[PBEsol] RbAuCdS2 [Pcca]: calculated widest band gap in the vicinity of the Fermi level = 1.916 eV, calculated energy gap between occupied and unoccupied states = 1.916 eV; vs lab value: RbAuCdS2 (orthorhombic): band gap = 2.81 eV
[LC-ωPBE] galena (PbS) [Fm-3m], Sn substituting for Pb (SnPb), 12.5% Sn doping (remark: doubtful: the cell, or its vacuum, may be too small for this result): calculated widest band gap in the vicinity of the Fermi level = 4.177 eV, calculated energy gap between occupied and unoccupied states = 4.177 eV; vs lab value: undoped PbS (Fm-3m): band gap = 0.41 eV (powder, diffuse reflectance)